Crystal & Space group & System & Theory & Remark & Result & experimental value \\
\hline
cubic GaLaMgCa & F$\bar{4}$3m & - & GGA-PBEsol & - & density of states within about 0.2 eV of the Fermi level 0.572 states/eV per atom; mean Fermi velocity 3.511 10⁵ m/s; shear modulus (Hill average) 26.28 GPa; Young's modulus (Hill average) 64.83 GPa; elastic constant C11 60.73 GPa; elastic constant C12 30.40 GPa & - \\
tetragonal FeSr$_{2}$O$_{2}$F$_{2}$ & I4/mmm & - & BLYP+SOC & - & net moment 0.46 μB per atom & - \\
Mg2La3In & Cmmm & - & HSE & - & calculated band gap 0.00 eV & - \\
Sc3CuIn2Al3 & P-62m & - & PET-OMAD-S (machine-learned potential) & - & energy of formation -0.45 eV per atom & - \\
monoclinic Al$_{3}$PAsSb & Cm & P = 1.5 GPa & mBJ & - & calculated smallest direct gap 1.445 eV & - \\
trigonal Rb$_{6}$OTe$_{2}$ & P$\bar{3}$m1 & lattice fixed to that of Cs$_{6}$OTe$_{2}$ & r²SCAN & without LO-TO splitting & top optical phonon 234 cm⁻¹ & - \\
rhombohedral Al$_{3}$CoTa$_{2}$ & R$\bar{3}$m & P = 5 GPa & r²SCAN & - & density of states within about 0.2 eV of the Fermi level 0.731 states/eV per atom; Drude plasma energy (mean over directions) 3.475 eV; Drude plasma energy (in the basal plane) 3.371 eV; resistivity times mean free path, ρλ (mean over directions) 13.83 10⁻¹⁶ Ω m²; resistivity times mean free path, ρλ (in the basal plane) 14.72 10⁻¹⁶ Ω m²; resistivity times mean free path, ρλ (along c) 12.33 10⁻¹⁶ Ω m² & - \\
orthorhombic TlNa$_{2}$Cl$_{3}$ & Immm & - & r²SCAN & - & hole mass (harmonic mean over directions) 0.801 m_e & - \\
vacancy-ordered double perovskite SnRb$_{2}$Cl$_{6}$ & - & +2% strain applied along the [001] axis & G0W0+BSE & - & binding energy of the lowest direct exciton 1.374 eV; refractive index at 589 nm with excitons 1.694 & unstrained SnRb2Cl6 (Fm-3m): refractive index = 1.665 (powder, at 589 nm, grain immersion in white light) \\
kotulskite (PdTe) & P6$_{3}$/mmc & -2.4% equibiaxial strain in (10$\bar{1}$0) & LDA & - & volume 20.3 Å³ per atom & unstrained PdTe (P63/mmc): volume = 21.17 Å³/atom (diffraction) \\
rhombohedral Ti$_{2}$ZrSe$_{6}$ & R$\bar{3}$ & - & LDA & - & density of states within about 0.2 eV of the Fermi level 0.273 states/eV per atom & - \\
orthorhombic MgCaSrPSb & Cmc2$_{1}$ & - & PET-MAD-S 1.6 (machine-learned potential) & - & shear modulus (Hill average) 27.12 GPa; Young's modulus (Hill average) 66.72 GPa; Poisson's ratio (Hill average) 0.230; longitudinal speed of sound in a polycrystal 4.666 km/s; transverse speed of sound in a polycrystal 2.763 km/s; elastic Debye temperature 298.3 K & - \\
tetragonal PdMo$_{2}$Hf$_{3}$ & P4/mmm & lattice fixed to that of Nb$_{3}$Mo$_{2}$Pd & r²SCAN & - & density of states within about 0.2 eV of the Fermi level 0.830 states/eV per atom; Drude plasma energy (mean over directions) 5.267 eV; Drude plasma energy (in the basal plane) 5.629 eV; Drude plasma energy (along c) 4.455 eV; resistivity times mean free path, ρλ (mean over directions) 9.067 10⁻¹⁶ Ω m²; resistivity times mean free path, ρλ (in the basal plane) 7.763 10⁻¹⁶ Ω m² & - \\
monoclinic TiAg$_{3}$F$_{7}$ & Cm & - & PBE0 & - & calculated smallest direct gap 4.386 eV & - \\
monoclinic ZnAsS$_{3}$ & C2/m & - & TASK & - & hole mass (harmonic mean over directions) 0.722 m_e & - \\
orthorhombic Pt$_{4}$MoTa & Pmmm & - & GGA-PBEsol & - & energy of formation -0.58 eV per atom & - \\